CuNiGe₃O₈ [Cm]
functional: r2SCAN+rVV10
net spin moment: 0.23 μB per atom

Gd2BiO2 [I4/mmm], +1% biaxial strain in the (001) plane
functional: HSE06
net spin moment: 2.80 μB per atom

NiAuCu₂ [R3m]
functional: HISS
remark: doubtful
net spin moment: 0.25 μB per atom

La₂TiInO₆ [R3̄]
functional: HSE06
net spin moment: 0.10 μB per atom

VPt2Se4Te2 [C2/m]
functional: rVV10+SOC
net spin moment: 0.18 μB per atom

MnNi₃Ga₂ [P3̄m1], +1.5% biaxial strain in the (0001) plane, other dimensions held
functional: r2SCAN+rVV10
net spin moment: 0.78 μB per atom

hexagonal MnCoGe
functional: PBEsol+SOC
net spin moment: 1.08 μB per atom
experiment: saturation moment per atom 0.92 μB (Ni2In type)

FePt₂ [Immm]
functional: r²SCAN
net spin moment: 1.30 μB per atom

Eu4AgAs [Cmmm]
functional: r2SCAN+D3(BJ)
net spin moment: 5.07 μB per atom

Sr₃Fe₂O₅ [Immm], at 2 GPa
functional: r²SCAN
net spin moment: 0.71 μB per atom

HfTi₃Zn₂ [P3̄m1]
functional: r2SCAN-L
remark: doubtful
net spin moment: 0.52 μB per atom

LaErIr₂Al [C2]
functional: v2-sregTM
net spin moment: 0.56 μB per atom

FrMnBr₂Cl [Cmcm]
functional: DD-PBE0
remark: not the ground state
net spin moment: 1.00 μB per atom

PtCo₂ [Cmcm]
functional: PBEsol
net spin moment: 1.28 μB per atom

PtTiTe₃S [P3m1], on the lattice of PtPdTe3S
functional: LDA
net spin moment: 0.05 μB per atom

FeIn [P4/mmm]
functional: PBEsol+SOC
net spin moment: 1.00 μB per atom

Hf₈CoRhZn₂ [I4/mmm]
functional: LDA
net spin moment: 0.00 μB per atom

Hf₂CrMn₃ [R3̄m], +1.5% uniaxial strain along [1-100]
functional: LDA
remark: doubtful
net spin moment: 0.42 μB per atom

L12 Pt₃Ni [Pm3̄m], +4.5% shear strain between [110] and [001]
functional: HSE06
remark: doubtful
net spin moment: 0.49 μB per atom

spinel nickel germanate, +2% biaxial strain in the (001) plane
functional: PBEsol0
net spin moment: 0.57 μB per atom

Sc₂V₂O₇ [C2/m]
functional: PBEsol+SOC
net spin moment: 0.18 μB per atom

WNi₄ [I4/mmm]
functional: r²SCAN
net spin moment: 0.47 μB per atom

FePt₄ [I4/m]
functional: BLYP
net spin moment: 0.79 μB per atom

Mn₂CoZn [P4mm], at 5 GPa
functional: PBEsol
remark: doubtful
net spin moment: 0.36 μB per atom

Pt₈NiPd [P4/m]
functional: HSE06
net spin moment: 0.55 μB per atom

Ca2Mn3As2O2 [I-4m2]
functional: PBEsol
net spin moment: 0.42 μB per atom

VInAsF₆ [P3], on the lattice of VInSbF6
functional: HSE06
remark: doubtful: it relaxed to a cell whose proportions differ from the given one's by over 8%
net spin moment: 0.33 μB per atom

MnIrCoGe [F4̄3m], at 9 GPa
functional: HSE06
net spin moment: 1.28 μB per atom

PtPd₃Mn₄ [I4/mmm]
functional: LDA
net spin moment: 0.00 μB per atom

CsNaCrCl₆ [P312], on the lattice of CsNaMoCl6
functional: HSE06
net spin moment: 0.22 μB per atom

B2 CoFe [Pm-3m], -2% biaxial strain in the (111) plane
functional: mTASK
net spin moment: 2.46 μB per atom
experiment: unstrained Fe0.5Co0.5 (Pm-3m): saturation moment per atom 2.42 μB (magnetization)

Cs₂MoCl₅ [P4/mmm]
functional: PBEsol+SOC
remark: not the ground state
net spin moment: 0.37 μB per atom